DFT results

CsRbSCl6 [I-4m2] by LDA => calculated band gap 2.15 eV
Pt5La [#191], +0.8% axial strain in the [1-100] direction by r²SCAN => lattice constant a 5.449 Å, lattice constant c 4.400 Å, density 16.45 g/cm³, mean distance to the nearest neighbour 2.772 Å, shortest distance from Pt to its first shell of neighbours 2.700 Å, longest distance from Pt to its first shell of neighbours 2.725 Å [experiment: unstrained Pt5La (Cu5Ca type, P6/mmm): a = 5.386, c = 4.378 Å]
Sr2RuSnO6 [P4/mmm] by MACE-MPA-0 (machine-learned potential) => bulk modulus 151 GPa
Al2NiRu [#123], -3% biaxial strain parallel to (001) by PET-OMat-S (machine-learned potential) => energy relative to the unstrained cell 21.79 meV/atom, mean in-plane stress, positive in tension -9.143 GPa
GaAu2 [#139] by r²SCAN => density 15.03 g/cm³, mean distance to the nearest neighbour 2.787 Å, lattice constant a 3.400 Å, lattice constant c 8.862 Å, mean distance from the Ga site to its 14 nearest neighbours 2.996 Å
NbMnAs2 [#164], -2% biaxial strain parallel to (0001) by GGA-PBEsol => net moment 0.50 μB per atom
cubic Ag2O [Pn-3m], +0.75% uniaxial strain along [110] by HSE03 => calculated band gap 0.98 eV [experiment: unstrained Ag2O (Pn-3m): band gap 1.2 eV]
Ni2NbZrGe2 [#6] by GGA-PBE => energy of formation -0.59 eV per atom
4H-SiC, +2.25% biaxial strain parallel to (0001), zero out-of-plane strain by LDA => calculated band gap 2.06 eV [experiment: unstrained SiC (4H, P63mc): band gap 3.26 eV (below 5 K)]
ZnCl2 [Ibam] by PBE+D3(BJ) (remark: doubtful) => lattice constant b 9.796 Å
SnTa3 [#223], +2.4% biaxial strain parallel to (001) by GGA-PBE => density of states within about 0.2 eV of the Fermi level 1.033 states/eV per atom, energy relative to the unstrained cell 20.91 meV/atom, mean in-plane stress, positive in tension 7.461 GPa
BiIn2Ni6Sb [#25], +0.5% biaxial strain parallel to (100) by PET-OMat-S (machine-learned potential) => energy relative to the unstrained cell 0.424 meV/atom, mean in-plane stress, positive in tension 0.815 GPa
AlGaY2O6 [#187] by GGA-PBEsol => volume 12.0 Å³ per atom
LiBr [Pm-3m] by LDA => mean electronic relative permittivity 3.861, long-wavelength refractive index (mean over directions) 1.965, birefringence (extraordinary less ordinary index) 0.000 [experiment: LiBr (Fm-3m): electronic permittivity 3.2 (from n squared), refractive index 1.784 (at 589.3 nm)]
InBiSe3, two-dimensional crystal, biaxially strained in plane by +0.8% by PBE+SOC => calculated band gap 0.77 eV
NbTiC2 [#123] by r²SCAN => density 6.367 g/cm³, mean distance to the nearest neighbour 2.202 Å
VMnCoS4 [#74] by WC (remark: doubtful: it includes the strain energy of another functional's geometry) => energy of formation -0.63 eV per atom
BiAsS4 [I41/a] by HSE06@PBE => calculated band gap 0.92 eV
Al3NiPt [#156], +2% biaxial strain parallel to (0001) by GGA-PBE => strain normal to the (0001) plane -0.898 %
ordered Mg0.5Zn0.5O [#160] by GGA-PBEsol => shear modulus (Hill average) 42.77 GPa, Young's modulus (Hill average) 115.9 GPa, elastic constant C11 214.2 GPa, elastic constant C12 104.5 GPa, elastic constant C13 83.95 GPa
Sn2MgO4 [#12] by LDA => volume 13.0 Å³ per atom
AlGaO3 [#155], under 5 GPa pressure by GW (G0W0@PBE) => calculated smallest direct gap 6.345 eV [experiment: AlGaO3 (alloy, R-3c): band gap 6.45 eV (film, XPS energy-loss onset)]
Zn2Pb2S3Se [#156] by BLYP => mean electron mass 0.75 electron masses
CaB6 [#221] by r²SCAN (remark: without LO-TO splitting) => top optical phonon 1280 cm⁻¹ [experiment: highest zone-centre phonon 1279 cm⁻¹ (powder, Raman at ambient pressure)]